Simulation summary

rhombohedral NaTe2Y (R-3m) was studied in r2SCAN+rVV10, where its ΔE_f equals -1.58 eV atom⁻¹.

Within r2SCAN meta-GGA, a (11-20)-oriented surface of rhombohedral Al2PdRh (R-3m) is found to have an electron work function of 4.91 eV.

Within r2SCAN meta-GGA, rhombohedral InLaNSb (R3m) is found to have a cell volume per atom of 25.3 Å^3/atom.

orthorhombic BaNb2O6 (Pbam) was studied in r2SCAN meta-GGA, where its cell volume per atom equals 13.9 Å^3/atom. In the lab, BaNb2O6 (P21/c) shows a volume of 13.86 Å³/atom (diffraction).

Within the study of doping limits (r2SCAN, against HSE06's band edges), tetragonal Cs4In5Se12Ta (I-42m) is found to have an E_CBM − E_pin for n-type doping of 0.58 eV.

Within r2SCAN meta-GGA, orthorhombic Al4P5Sc (Cmc2_1) is found to have a shear modulus of elasticity of 35 GPa and a Young modulus of 91 GPa.

Within HSE06+D3, orthorhombic SSn (Pnma) is found to have a cell volume per atom of 23.1 Å^3/atom. Experimentally, it has a volume of 24.19 Å³/atom (diffraction).

La2GaSe (Cmcm) was studied in DFT (PBEsol), where its shear modulus of elasticity equals 31 GPa and its Young modulus equals 79 GPa.

cubic Al2F6Hg (Fd-3m) was studied in r2SCAN meta-GGA, where its cell volume per atom equals 12.9 Å^3/atom.

monoclinic Na2O5Si2 (P2_1/c) was studied in r2SCAN meta-GGA, where its magnetic moment equals 0.00 μ_B/atom.

Within r2SCAN, averaged at 300 K, over all directions, CaO2 (Pa-3) is found to have an avg. m_h* of 3.06 m_0.

Within r2SCAN meta-GGA, a (100)-oriented surface of monoclinic GaNb3Si5 (C2) is found to have an electron work function of 4.05 eV.

Within r2SCAN meta-GGA, a (100)-oriented surface of tetragonal NbRe4Ta3W2 (I4/mmm) is found to have an electron work function of 4.78 eV.

Within r2SCAN meta-GGA, tetragonal AlCuGe2P4 (I-4) is found to have a calculated smallest valence-to-conduction band separation at the same k-point of 1.27 eV.

Within HSE06 hybrid DFT, orthorhombic AsBO4 (C222_1) is found to have a calculated band gap of 6.38 eV.

Within r2SCAN meta-GGA, CaTiTeO6 (P312) is found to have a calculated smallest valence-to-conduction band separation at the same k-point of 3.38 eV.